Computed values

DFT (PBEsol) run on Cr2AgTe4 (Fd-3m) finished: volume = 25.6 Å3/atom; vs lab value: volume = 26.25 Å³/atom (diffraction)